Calculations on ordered Hf$_{0.5}$Zr$_{1.5}$P [I4mm, no. 107] with WC (remark: doubtful: it includes the strain energy of another functional's geometry) yield a formation energy of -1.07 eV/atom.

Calculations on Rb$_{2}$AgAlBr$_{6}$ [Fm$\bar{3}$m, no. 225] (at the lattice parameters of Rb$_{2}$AgAlCl$_{6}$) with DFT (r2SCAN) yield a mean distance to the nearest neighbour of 2.669 Å and a mean distance from the Br site to its first shell of neighbours of 2.417 Å.

Calculations on rhombohedral Sb2Te3 [R-3m] (+3.6% shear strain between [1-100] and [11-20]) with MACE-MPA-0+D3(BJ) (machine-learned potential) yield an energy relative to the unstrained cell of 2.844 meV/atom and a shear stress of 0.802 GPa.

Calculations on YTaO4 [P4/nbm] with DFT (PBEsol) (remark: without LO-TO splitting) yield a highest zone-center phonon of 789 cm-1. Measurements on YTaO4 (C2/c) find a highest zone-centre phonon of 825 cm⁻¹ (powder, Raman at room temperature).

Calculations on IrAsTe [P213] with LAK yield a volume of 20.6 Å³/atom.

With DFT (r2SCAN), we obtain for LaGaAl [C2/m, no. 12] a density of states within about 0.2 eV of the Fermi level of 0.421 states/eV per atom, a Drude plasma energy (mean over directions) of 2.754 eV and a resistivity times mean free path, ρλ (mean over directions) of 27.45 10⁻¹⁶ Ω m².

Calculations on HgSb$_{2}$S$_{4}$ [C2/m, no. 12] with DFT (PBEsol) yield a computed smallest direct gap of 0.938 eV.

Calculations on MgLuNS [P4/mmm, no. 123] with DFT (PBEsol) yield an electron effective mass of 0.28 m_e.

With r2SCAN+D3(BJ)-ATM, we obtain for ZrS$_{2}$Br$_{2}$ [C2/m, no. 12] a volume of 26.7 Å³/atom.

Calculations on Ni2Co3Pd [P-6m2] (-1.5% biaxial strain in the (11-20) plane, other dimensions held) with optB88-vdW yield a magnetic moment of 1.12 μB/atom.

With PET-OMat-S (machine-learned potential), we obtain for ordered Rb$_{0.75}$K$_{0.25}$I [Cmmm, no. 65] a bulk modulus of 10 GPa.

With DFT (r2SCAN), we obtain for Ga$_{2}$Al$_{3}$O$_{8}$ [C2/m, no. 12] ((010) biaxial strain, ε = -2%) a longest distance from Al to its first shell of neighbours of 1.953 Å and a strain normal to the (010) plane of 1.347 %.

With DFT (r2SCAN), we obtain for Pt$_{7}$Ga [Fm$\bar{3}$m, no. 225] a formation energy of -0.23 eV/atom.

Calculations on RhSn2 [I4/mcm] with optB88-vdW yield a density of states within about 0.4 eV of the Fermi level of 0.397 states/eV per atom.

With LAK, we obtain for HfPd$_{2}$Al [P4/mmm, no. 123] a density of states within about 0.4 eV of the Fermi level of 0.659 states/eV per atom and an energy relative to the Fm-3m structure of 97.27 meV/atom.

With DFT (r2SCAN), we obtain for stannite-type Cu$_{2}$ZnSiTe$_{4}$ (ε = +1.5% along [110], all other strain components zero) a mean distance to the nearest neighbour of 2.581 Å, a shortest distance from Zn to its first shell of neighbours of 2.681 Å and a longest distance from Zn to its first shell of neighbours of 2.698 Å.

Calculations on CaPtGeSi$_{2}$ [I4mm, no. 107] (at the lattice parameters of CaNiGeSi$_{2}$) with PET-OMat-S (machine-learned potential) (remark: without LO-TO splitting) yield a highest zone-center phonon of 390 cm-1.

Calculations on LiYAuGa [F-43m] with DFT (r2SCAN) yield a formation energy of -0.61 eV/atom.

With DD-RSH-CAM, we obtain for CH4 [I-43m] a computed band gap of 13.02 eV.

With DFT (PBEsol), we obtain for SrCaMgPSb [Cmc21] an electron effective mass of 0.29 m_e.

With HISS, we obtain for BrF5 [Cmc21] a computed smallest direct gap of 6.169 eV.

Calculations on Cu3Au-type Mn$_{3}$Ge ((001) biaxial strain, ε = -1%) with DFT (PBEsol) yield a volume of 11.5 Å³/atom.

With DFT (r2SCAN), we obtain for Co4Al4SiGe3 [I4mm] a volume of 13.9 Å³/atom.

Calculations on Cu$_{2}$HgGeS$_{2}$Te$_{2}$ [Fmm2, no. 42] ((010) biaxial strain, ε = +1.6%) with r2SCAN+SOC yield a density of states within about 0.2 eV of the Fermi level of 0.076 states/eV per atom, an energy relative to the unstrained cell of 4.163 meV/atom and a mean in-plane stress, positive in tension of 1.687 GPa.